At the PBEsol level, In2CrO6 (space group P-31m) (+3% uniaxial strain along [0001], other dimensions held) (remark: without LO-TO splitting) shows a maximum zone-center phonon frequency (no LO-TO splitting) of 704 cm-1.

When unstrained HfO2 (monoclinic, P21/c) is measured, the smallest direct gap is 5.61 eV (powder, 300 K, diffuse reflectance). At the HSE06@PBE level, HfO2 (space group P42/nmc) (-3% biaxial strain in the (110) plane, other dimensions held) shows a calculated minimum vertical band gap of 6.401 eV.

At the PBE level, Y2Sc2AlN5 (space group R3m) shows a cell volume per atom of 12.2 Å³ per atom.

At the PBE+D3(BJ) level, Ca2AgSn (space group #38) (remark: doubtful: it includes the strain energy of another functional's geometry) shows a formation energy of -0.50 eV/atom.

At the PBE+D3(BJ) level, HfSnS4 (space group #164) (+0.8% isotropic strain within the (0001) plane) shows a calculated energy gap of 0.90 eV.

At the PBE level, RuO2 (space group I41/amd) (remark: doubtful: it includes the strain energy of another functional's geometry) shows an E − E_rutile of 178.5 meV atom⁻¹.

According to PBE, SnSi3 (space group #5) has a mean density of states in a window of roughly ±0.2 eV centred on E_F of 0.197 states/eV per atom.

According to r2SCAN, BiMn3O6 (space group #186) has a magnetic moment of 1.20 μB/atom.

According to r2SCAN, CoCu (space group #221) (remark: doubtful: it includes the strain energy of another functional's geometry) has an E − E(P2/m) of 182.2 meV atom⁻¹.

According to PBE, GaAl3N4 (space group #215) ((001) in-plane biaxial strain of +2%, no out-of-plane cell relaxation) has an E_strain of 10.75 meV atom⁻¹ and a mean in-plane stress σ_∥ (positive = tensile) of 7.734 GPa.

When CsCl (Pm-3m) is measured, the bulk modulus is 18 GPa (static compression). At the PBEsol level, α-CsCl (space group Pm-3m) shows an incompressibility of 19 GPa.

At the PBE level, a 2D form of InS (in the InSe lattice) shows a calculated energy gap of 0.99 eV.

According to SevenNet-l3i5 (machine-learned potential), Sc2MgO4 (space group R3m) has an elastic stiffness constant C44 of 63.55 GPa, a Voigt-Reuss-Hill Poisson ratio ν_VRH of 0.322, a speed of sound (longitudinal, polycrystalline) of 8.046 km/s, a polycrystalline transverse sound velocity of 4.121 km/s and a θ_D from the mean sound velocity of 592.2 K.

At the PBEsol level, antifluorite Rb2S (space group Fm-3m) shows a lowest optical phonon frequency at Γ (imaginary shown as negative) of 91.16 cm-1.

According to r2SCAN+D3(BJ), NbS2 (space group #194) (in the NbSe2 lattice) has an average nearest-neighbor distance of 2.510 Å and a mean distance d_avg of the 3 nearest atoms from the S site of 2.510 Å.

At the r2SCAN level, Na2NiO2F (space group #164) shows a highest spin magnetic moment among all atomic sites of 1.040 Bohr magnetons.

At the r2SCAN level, Ta2NbWRu4 (space group P4mm) (at 4 GPa) shows a cell volume per atom of 15.4 Å³ per atom.

At the r2SCAN level, L12 ScPt3 (space group #221) shows a lowest optical phonon frequency at Γ (imaginary shown as negative) of 121.0 cm-1.

According to PBE0, BaCO3 (space group #62) has a calculated minimum vertical band gap of 7.078 eV.

As measured, PbTe (Fm-3m) has a volume of 33.73 Å³/atom (diffraction). At the WC level, rock salt PbTe (space group #225) shows a cell volume per atom of 33.7 Å³ per atom.

According to PBEsol, a 2D form of ZnO (+1.5% equibiaxial in-plane strain) has an E_strain of 8.532 meV atom⁻¹ and a mean in-plane 2D stress (positive = tensile) of 2.669 N/m.

According to PBEsol, Ga2AlP3 (space group #146) (remark: doubtful: it includes the strain energy of another functional's geometry) has a formation energy of -0.44 eV/atom.

According to PBEsol, InAl5As6 (space group #156) has a cell volume per atom of 23.7 Å³ per atom.

At the rev-vdW-DF2 level, Ge2TeSe (space group #26) shows a formation energy of -0.14 eV/atom.

According to MACE-MPA-0 (machine-learned potential), Ni2AgInSb (space group P3m1) has a formation energy of -0.11 eV/atom.

At the PBEsol level, YBi2O4Cl (space group #123) (remark: without LO-TO splitting) shows a maximum zone-center phonon frequency (no LO-TO splitting) of 533 cm-1.

According to PBE, Pt3Cd4 (space group #12) (-1% isotropic strain within the (001) plane) has a lattice constant a of 12.43 Å, a cell parameter along the b axis of 4.428 Å, a unit cell dimension c of 5.618 Å, a density ρ of 11.77 g/cm³, an average nearest-neighbor distance of 2.740 Å and a shortest center-to-vertex distance in the Pt coordination polyhedron of 2.712 Å.

At the PBE level, Ga3As2Sb (space group #6) shows a density ρ of 5.165 g/cm³, an average nearest-neighbor distance of 2.516 Å, a lattice constant a of 7.244 Å, a cell parameter along the b axis of 4.176 Å, a unit cell dimension c of 10.22 Å and an interaxial angle β in the conventional cell of 90.06 deg.

According to GW (G0W0@PBE), HfZrO4 (space group #115) has a calculated energy gap of 5.89 eV.

According to PET-OMat-S (machine-learned potential), HfVN2 (space group #123) (remark: not the ground state) has an elastic stiffness constant C44 of 93.47 GPa, a Voigt-Reuss-Hill Poisson ratio ν_VRH of 0.265, a speed of sound (longitudinal, polycrystalline) of 6.404 km/s, a polycrystalline transverse sound velocity of 3.620 km/s and a θ_D from the mean sound velocity of 547.0 K.

At the r2SCAN level, Cs4CdNi3F12 (space group #166) (+2.4% isotropic strain within the (0001) plane) (remark: doubtful) shows a CBM effective mass of 6.61 m_0.

According to PBE, Ta2CrN3 (space group #71) has a mean density of states in a window of roughly ±0.2 eV centred on E_F of 0.534 states/eV per atom, a near-E_F spin polarization of 39.09 % and a highest spin magnetic moment among all atomic sites of 2.616 Bohr magnetons.